Crystal & Space group & System & Theory & Remark & Result & experimental value \\
\hline
MoReS2Te2 & Imm2 & neutral Te vacancy (next to 2 Mo and 1 Re), 24-atom simulation cell & r2SCAN & - & mean radial displacement of the defect's first coordination shell (positive outward) 0.073 angstrom; largest host-atom relaxation distance 0.118 angstrom & - \\
OsRu3B8 & Amm2 & Fe-on-Ru substitution (site 2 of 2), sublattice concentration 1/9 & r2SCAN & doubtful: it includes the strain energy of another functional's geometry & ΔE_sub 0.78 eV & - \\
trimagnesium diphosphide (Mg3P2) & P-3m1 & (11-20) surface, 8.3 Å thick layer & PBE & - & EA 3.39 eV & - \\
Pb2Al3GaO8 & P1 & - & SevenNet-l3i5 (machine-learned potential) & - & mean atomic volume 15.0 A^3/atom & - \\
In6AsSb5 & P-4m2 & neutral In vacancy (site 1 of 3), 24-atom cell & PBE & - & mean radial displacement of the defect's first coordination shell (positive outward) -0.266 angstrom; largest host-atom relaxation distance 0.385 angstrom & - \\
YSc3Si6N8O6 & Cm & - & PBEsol & - & ΔEf -2.11 eV per atom & - \\
Ga2PAs & P-4m2 & (100) surface, 13.7 Å film & PBEsol+D3 & - & calculated E_gap 0.75 eV & bulk Ga2PAs (alloy, F-43m): band gap = 2.0 eV (300 K) \\
Ba2AlSb & - & (010)-oriented film, slab thickness of about 10 Å, indexed in the ordered cell, Sb atoms nearest the surface replaced with As & PBE & - & DOS within ~0.2 eV of EF 0.901 states/eV per atom & - \\
Cs2PtBr6 & - & (110) film, about 8 Å thick (on the ordered crystal's own axes), with Cl for the outermost Br & PBE & - & IP 6.39 eV & - \\
ordered Mg0.5Zn0.5Se(11-20) & P3m1 & 8.2 Å thick layer & LDA & - & EA 3.97 eV & - \\
yttrium orthoniobate (YNbO4) & P2/c & - & RPBE & doubtful: it includes the strain energy of another functional's geometry & ΔEf -3.06 eV per atom & - \\
rutile-type silicon dioxide(001) & - & 6.7 Å thick layer & revPBE & doubtful: it includes the strain energy of another functional's geometry & specific surface energy 2.43 J m⁻² & SiO2 (phase not stated): mean surface energy = 0.307 J/m² (silica) \\
TaNbWC3 & I4mm & (110) surface, 8.8 Å film & MS2 & doubtful: it includes the strain energy of another functional's geometry & specific surface energy 1.53 J m⁻² & - \\
Au5Ga & R32 & neutral Au vacancy (next to 10 Au and 2 Ga), 24-atom cell, Ga-rich & SevenNet-0 (machine-learned potential) & doubtful: it relaxed to a cell whose proportions differ from the given one's by over 8% & E_f -0.04 eV & - \\
Ba2S3 & I41md & Y-on-Ba substitution (5-fold site), Y doping level: 25% & WC & doubtful & calculated max. energy gap near EF 0.287 eV & - \\
cubic cadmium(II) selenide(110) & F-43m & 4.3 Å thick layer & BLYP+D3(BJ) & - & specific surface energy 0.55 J m⁻² & - \\
BiSbTe3 & C2/m & free-standing 2D crystal, 2 layers thick & PBE+D3 & - & calculated direct band gap 0.554 eV & - \\
IrCo(001) & C2/m & 8.6 Å thick layer & PBEsol & doubtful & magnetic moment per atom 0.78 μB/atom & - \\
Al3InP2Sb2(010) & Cm & 4.2 Å thick layer & HSEsol & - & EA 3.53 eV & - \\
CsO3Cl(100) & Pmn21 & 6.6 Å thick layer & r2SCAN & - & IP 6.61 eV & - \\
BiSbSeTe2 & R3m & sheet, 3 layers & r2SCAN+rVV10 & doubtful & EA 4.64 eV & - \\
Na3AuS2 & R-3c & As-on-S substitution, As doping level: 25% & r2SCAN & - & cell spin magnetic moment 1 Bohr magnetons; largest on-site spin moment 0.308 Bohr magnetons & - \\
CoNi(001) & Fd-3m & 3.5 Å thick layer & rev-vdW-DF2 & - & DOS within ~0.2 eV of EF 1.356 states/eV per atom; electron spin polarization in an energy window around EF -75.16 %; largest on-site spin moment 1.803 Bohr magnetons & - \\
Sr2HfZrO6 & P21/c & - & PBEsol & doubtful: it includes the strain energy of another functional's geometry & ΔEf -3.44 eV per atom & - \\